C6O2Cl4 (P21/c): theory against experiment

Formation energy: calculated: r²SCAN+D4 -0.243 eV/atom | expt.: -298 kJ/mol, or -0.2574 eV/atom (formation enthalpy, quoted from the NIST WebBook)
Highest zone-center phonon (calculated without LO-TO splitting): calculated: r²SCAN+D3(BJ) 1714 cm⁻¹; HSE06+D3(BJ) 1781 cm⁻¹; SevenNet-l3i5+D3(BJ) (machine-learned potential) 1721 cm⁻¹; rVV10 1631 cm⁻¹ | expt.: 1690 cm⁻¹ (powder, FTIR absorption)
Volume: calculated: r²SCAN+D3(BJ) 16.6 Å³/atom; rVV10 16.33 Å³/atom; r²SCAN+D4 16.7 Å³/atom; r²SCAN+rVV10 16.25 Å³/atom; HSE06+D3 17.75 Å³/atom; vdW-DF-C09 14.89 Å³/atom; SevenNet-l3i5+D3(BJ) (machine-learned potential) 17.14 Å³/atom; HSE06+D3(BJ) 17.02 Å³/atom | expt.: 17.01 Å³/atom (100 K, diffraction)